Computed values

Bi2O3 in P-3m1
functional: SevenNet-0 (machine-learned potential)
volume: 15.7 Å^3/atom
observed: Bi2O3 (P-421c): volume 16.91 Å³/atom (diffraction)

β-RbCuC2
functional: N12-SX
strong optical absorption onset E_onset at 10 μm⁻¹: 3.131 eV
R(589 nm): 11.14 %
589 nm refractive index: 2.002
extinction coefficient κ (λ = 589 nm): 0.000
193 nm refractive index: 1.247
extinction coefficient κ (λ = 193 nm): 0.393

MoSi2-type Au2Al in I4/mmm, tetragonal
functional: r²SCAN
DOS near EF (about ±0.4 eV): 0.225 states/eV per atom

CoNiGa2 in P4/mmm, tetragonal, 3 + 3 superlattice
functional: GGA-PBEsol
calculated band gap: 0.00 eV

Sc4FeCo in I422
functional: r²SCAN
DOS near EF (about ±0.4 eV): 1.047 states/eV per atom

LiPd2 in Fd-3m, cubic
functional: WC
DOS near EF (about ±0.4 eV): 0.470 states/eV per atom

SnSeS in P-3m1, trigonal, 2 + 2 superlattice
functional: LDA
volume: 23.2 Å^3/atom

YBiO3 in P-3m1, trigonal, 2 + 2 superlattice
functional: r²SCAN
formation energy: -2.53 eV per atom

SrCoPdGa in P21/m, 2 + 2 superlattice
functional: r²SCAN
mean bond length at the Pd site for 6-fold coordination: 2.633 angstrom
mean bond length at the Co site for 6-fold coordination: 2.473 angstrom

CrRu2ZnGa in Pmmn, orthorhombic, 2 + 2 superlattice
functional: GGA-PBEsol
volume: 13.1 Å^3/atom

Pt6AgAu in P4/mmm, tetragonal, 2 + 2 superlattice
functional: GGA-PBEsol
DOS near EF (about ±0.4 eV): 0.975 states/eV per atom

Hf4In in Immm, orthorhombic
functional: PET-OMat-S (machine-learned potential)
Debye temperature from elastic constants: 231.7 K

Sr2MnZnO2Se2 in P3m1
functional: N12-SX
maximum local spin moment: 4.307 μB
50th-percentile optical transition energy: 7.371 eV

Ag (elemental silver) in Im-3m, cubic
functional: SG4
volume: 16.8 Å^3/atom
observed: Ag (Fm-3m): volume 17.06 Å³/atom (diffraction)

Mn2Cu5Ni5 in Pmc21, orthorhombic, 2 + 2 superlattice
functional: r²SCAN
D_calc: 8.700 g cm⁻³
average nearest-neighbor distance: 2.464 angstrom
unit-cell parameter a: 4.111 angstrom
lattice parameter b: 5.196 angstrom
c-axis length: 12.89 angstrom
mean bond length at the Cu site for 12-fold coordination: 2.539 angstrom

Nb4P2BN in P-6m2, hexagonal, 2 + 2 superlattice
functional: rSCAN
DOS near EF (about ±0.4 eV): 0.370 states/eV per atom

TaIr2Co in Ama2, orthorhombic
functional: PET-OMat-S (machine-learned potential)
formation energy: -0.52 eV per atom

Co4LiGaGe2 in P4/nmm, tetragonal, 2 + 2 superlattice
functional: r²SCAN
DOS near EF (about ±0.4 eV): 0.418 states/eV per atom
spin polarization P close to the Fermi level: 26.09 %
maximum local spin moment: 0.637 μB

O1-nickel dioxide in P-3m1, trigonal
functional: rVV10
remark: doubtful
hole effective mass mh* harmonically averaged over directions: 3.308 m_e

V2CGe MAX phase
functional: HSE
calculated band gap: 0.00 eV
observed: band gap 0 eV (MAX phase, a metal, no gap)

Lu2NiIrAl4 in C2/m, monoclinic, 2 + 2 superlattice
functional: GGA-PBEsol
formation energy: -0.74 eV per atom

AgNi in Cmmm
functional: PET-OMat-S (machine-learned potential)
modulus of rigidity (Hill average): 42.07 GPa
modulus of elasticity (Hill average): 113.4 GPa
frequency of the highest optical mode at Γ in the computed cell: 277.4 cm^-1
Poisson's ratio (Hill): 0.348
polycrystalline P-wave velocity: 4.304 km/s
transverse sound velocity vt of the polycrystalline aggregate: 2.079 km/s

galena (PbS) in Fm-3m
functional: PET-MAD-S 1.6 (machine-learned potential)
bulk modulus B0: 57 GPa
observed: bulk modulus 62 GPa (cubic, 293 K, polycrystal average from single-crystal data)

Zr2TiSnS2Se6 in Cm, monoclinic, 1 + 1 superlattice
functional: HSE06+D3(BJ)
formation energy: -1.22 eV per atom

Ta3Ti3WIr5 in Cmm2, orthorhombic, 1 + 1 superlattice
functional: HSE
calculated band gap: 0.00 eV

Ti2Pt3 in Cmcm, orthorhombic
functional: r²SCAN
volume: 15.6 Å^3/atom

Rb2SrCaAsP in Pmm2, 1 + 1 superlattice
functional: r²SCAN
hole effective mass mh* harmonically averaged over directions: 1.049 m_e
modulus of rigidity (Hill average): 10.05 GPa
modulus of elasticity (Hill average): 26.19 GPa
Poisson's ratio (Hill): 0.303
polycrystalline P-wave velocity: 3.396 km/s
transverse sound velocity vt of the polycrystalline aggregate: 1.805 km/s

NbSeS in R3m, 2 + 2 superlattice
functional: r²SCAN+D3(BJ)
volume: 20.7 Å^3/atom

ZrHf2Se in Cmcm, orthorhombic
functional: HSE
volume: 20.2 Å^3/atom

MgMnSe2 in P4/mmm, 3 + 3 superlattice
functional: GGA-PBEsol
remark: not the ground state
volume: 19.5 Å^3/atom

Zr2V3W in R-3m
functional: MGGAC
DOS near EF (about ±0.4 eV): 1.396 states/eV per atom

Ti2CdAu in Pmm2, orthorhombic, 3 + 3 superlattice
functional: r²SCAN
volume: 17.7 Å^3/atom